stillwellite-type PbBPO5: theory against experiment

### Lattice constant a
| source | value | notes |
|---|---|---|
| lab | 6.91 Å | X-ray diffraction |
| lab | 6.851 Å | diffraction |
| HSE06 | 6.942 Å | calculated |
| r2SCAN | 6.921 Å | calculated |

### Lattice constant c
| source | value | notes |
|---|---|---|
| lab | 6.871 Å | X-ray diffraction |
| lab | 6.821 Å | diffraction |
| HSE06 | 6.885 Å | calculated |
| r2SCAN | 6.881 Å | calculated |

### Volume
| source | value | notes |
|---|---|---|
| lab | 11.55 Å³/atom | diffraction |
| HSE06 | 11.97 Å³/atom | calculated |
| mBEEF | 12.07 Å³/atom | calculated |
| PBEsol | 11.86 Å³/atom | calculated |
| MACE-MPA-0 (machine-learned potential) | 12.39 Å³/atom | calculated |
| LDA | 11.48 Å³/atom | calculated |
| r2SCAN | 11.89 Å³/atom | calculated |